{"compound": "Ni-Ag-Sn compound Ni3Ag3Sn2", "space_group": "P4mm, No. 99", "system": "+3% shear deformation between [110] and [001]", "method": "r2SCAN meta-GGA", "density of states within about 0.2 eV of the Fermi level [states/eV per atom]": 0.540}
{"compound": "Ga4N3P", "space_group": "P3m1, No. 156", "system": "-1.5% (10-10) biaxial strain", "method": "PET-OMat-S (machine-learned potential)", "energy relative to the unstrained cell [meV/atom]": 5.027, "mean in-plane stress, positive in tension [GPa]": -4.037}
{"compound": "Ta6AuCu", "space_group": "Pm-3", "method": "SevenNet-l3i5 (machine-learned potential)", "remark": "without LO-TO splitting", "highest zone-center phonon frequency [cm-1]": 195}
{"compound": "MgMn2Se4", "space_group": "Fd-3m", "system": "spins ferromagnetic", "method": "WC", "remark": "doubtful: it includes the strain energy of another functional's geometry", "formation energy [eV/atom]": -0.52}
{"compound": "Mn-Ir-Pt compound Mn6IrPt", "space_group": "P-6m2, No. 187", "system": "+0.5% (0001) biaxial strain", "method": "r2SCAN meta-GGA", "density of states at the Fermi level [states/eV per atom]": 0.834}
{"compound": "purple gold (Al2Au)", "method": "BLYP", "volume [Å³/atom]": 19.8, "measured": "volume = 18.00 Å³/atom (diffraction)"}
{"compound": "Gd-Ag-Al compound GdAg3Al7", "space_group": "R-3c, No. 167", "method": "PBE+U", "volume [Å³/atom]": 18.6}
{"compound": "In3Se2S", "space_group": "Cm", "system": "+2% biaxial strain in the (100) plane", "method": "PBE+D3(BJ)", "hole mass (harmonic mean over directions) [m_e]": 0.146, "energy relative to the unstrained cell [meV/atom]": 3.684, "mean in-plane stress, positive in tension [GPa]": 1.006}
{"compound": "ordered PbZr0.5Ti0.5O3", "space_group": "Pmm2, No. 25", "system": "pressure: 15 GPa", "method": "r2SCAN meta-GGA", "volume [Å³/atom]": 12.5}
{"compound": "GeC", "space_group": "Cm", "system": "+2.4% uniaxial strain along [010], other dimensions held", "method": "DFT (PBEsol)", "density of states within about 0.2 eV of the Fermi level [states/eV per atom]": 0.171, "energy relative to the unstrained cell [meV/atom]": 6.247, "uniaxial stress, positive in tension [GPa]": 7.335}
{"compound": "WMo2", "space_group": "C2/m", "system": "+1.8% shear strain between [010] and [001]", "method": "r2SCAN meta-GGA", "density of states within about 0.2 eV of the Fermi level [states/eV per atom]": 0.490, "energy relative to the unstrained cell [meV/atom]": 2.460, "shear stress [GPa]": 2.770}
{"compound": "tetragonal PbTiO3", "space_group": "P4mm", "system": "+2.4% uniaxial strain along [100]", "method": "DFT (PBEsol)", "energy relative to the unstrained cell [meV/atom]": 2.999, "uniaxial stress, positive in tension [GPa]": 3.402}
{"compound": "Al", "space_group": "Fm-3m", "method": "revPBE", "density of states at the Fermi level [states/eV per atom]": 0.421, "mean Fermi velocity [10⁵ m/s]": 14.32, "shear modulus (Hill average) [GPa]": 27.43, "Young's modulus (Hill average) [GPa]": 73.54, "elastic constant C11 [GPa]": 108.2, "elastic constant C12 [GPa]": 61.15, "measured": "shear modulus = 26.1 GPa (293 K), Young's modulus = 70.3 GPa (293 K), C11 = 108 GPa (fcc), C12 = 60.7 GPa (fcc, single crystal)"}
{"compound": "CdZnS2", "space_group": "P-4m2", "method": "DFT (PBE)", "lowest optical phonon at the zone centre (negative if imaginary) [cm⁻¹]": 69.87}
{"compound": "Mg4ZrSnSi2N8", "space_group": "P1, No. 1", "method": "revTPSS", "mean electron effective mass [m_e]": 0.32}
{"compound": "ordered Mg0.75Zn0.25O", "space_group": "Pm-3m, No. 221", "method": "SevenNet-l3i5+D3(BJ) (machine-learned potential)", "volume [Å³/atom]": 9.5}
{"compound": "ordered HgSe0.4Te0.6", "space_group": "R3m, No. 160", "method": "PET-OMat-S (machine-learned potential)", "formation energy [eV/atom]": -0.16}
{"compound": "ordered InSe0.5S0.5", "space_group": "Pmn2_1, No. 31", "method": "DFT (PBEsol)", "formation energy [eV/atom]": -0.50}
{"compound": "ScInS2Se", "space_group": "P2/m, No. 10", "method": "r2SCAN meta-GGA", "calculated smallest direct gap [eV]": 0.486}
{"compound": "Ir-Co compound IrCo3", "space_group": "R-3m, No. 166", "method": "AM05", "density of states within about 0.2 eV of the Fermi level [states/eV per atom]": 1.240, "mean Fermi velocity [10⁵ m/s]": 2.860, "spin polarisation near the Fermi level [%]": -42.64, "largest spin moment on one atom [μB]": 1.840}
{"compound": "Zr-Sn compound Zr3Sn", "space_group": "Fm-3m, No. 225", "system": "+4.5% strain along the [111] axis, no transverse cell relaxation", "method": "DFT (PBEsol)", "calculated band gap [eV]": 0.00, "measured": "unstrained Zr3Sn (A15, Pm-3n): band gap = 0 eV (a metal, no gap)"}
{"compound": "RbTlTe2", "space_group": "P63/mmc", "method": "DFT (PBE)", "remark": "doubtful: it includes the strain energy of another functional's geometry", "formation energy [eV/atom]": -0.37}
{"compound": "GaVC2 (gallium vanadium carbide)", "space_group": "P3m1, No. 156", "system": "uniaxially strained by +3% along [0001]", "method": "DFT (PBEsol)", "mean transverse strain [%]": -0.602}
{"compound": "24R-ZnS", "system": "+3% (11-20) biaxial strain", "method": "DFT (PBE)", "mean electron effective mass [m_e]": 0.16, "measured": "unstrained ZnS (hexagonal (C6v)): electron mass = 0.28 m_e (single crystal)"}
{"compound": "Cs2LiInCl6 (cesium lithium indium chloride)", "space_group": "P4/mmm, No. 123", "system": "+1.6% (001) biaxial strain", "method": "DFT (PBE)", "hole mass (harmonic mean over directions) [m_e]": 1.984, "energy relative to the unstrained cell [meV/atom]": 2.113, "mean in-plane stress, positive in tension [GPa]": 0.711}
{"compound": "HfVTiO6 (hafnium vanadium titanium oxide)", "space_group": "P3m1, No. 156", "system": "pressure: 10 GPa", "method": "DFT-LDA", "density of states within about 0.2 eV of the Fermi level [states/eV per atom]": 0.287, "spin polarisation near the Fermi level [%]": 99.99, "largest spin moment on one atom [μB]": 0.980}
{"compound": "Nb-Mo-Ga compound NbMoGa10", "space_group": "R-3, No. 148", "method": "SevenNet-0 (machine-learned potential)", "shear modulus (Hill average) [GPa]": 11.09, "Young's modulus (Hill average) [GPa]": 31.89, "elastic constant C11 [GPa]": 91.88, "elastic constant C12 [GPa]": 75.16, "elastic constant C13 [GPa]": 102.8, "elastic constant C33 [GPa]": 155.3}
{"compound": "Ga6Al2TeSe7", "space_group": "P3m1", "system": "-1% biaxial strain in the (10-10) plane", "method": "HSE06@PBE", "calculated band gap [eV]": 1.03}
{"compound": "diamond (C)", "system": "+5.4% shear deformation between [110] and [001]", "method": "PBE+D4", "calculated band gap [eV]": 3.87, "measured": "unstrained C (diamond, Fd-3m): band gap = 5.48 eV (0 K)"}
{"compound": "CaS (calcium sulfide)", "space_group": "Fm-3m, No. 225", "system": "same cell size and shape as SrS", "method": "GW (G0W0@PBE)", "calculated smallest direct gap [eV]": 4.683, "measured": "unstrained CaS (NaCl structure, Fm-3m): smallest direct gap = 5.34 eV (2 K, at X)"}
{"compound": "Sr-Al-Sn compound Sr3Al2Sn2", "space_group": "Immm, No. 71", "system": "+1.5% (001) biaxial strain", "method": "DFT (PBEsol)", "volume [Å³/atom]": 31.6, "measured": "unstrained Sr3Al2Sn2 (Immm): volume = 31.21 Å³/atom (diffraction)"}
{"compound": "ordered Sn0.2Si0.8C", "space_group": "P3m1, No. 156", "system": "+0.75% (0001) biaxial strain", "method": "DFT (PBEsol)", "hole mass (harmonic mean over directions) [m_e]": 0.599, "energy relative to the unstrained cell [meV/atom]": 1.875, "mean in-plane stress, positive in tension [GPa]": 3.672}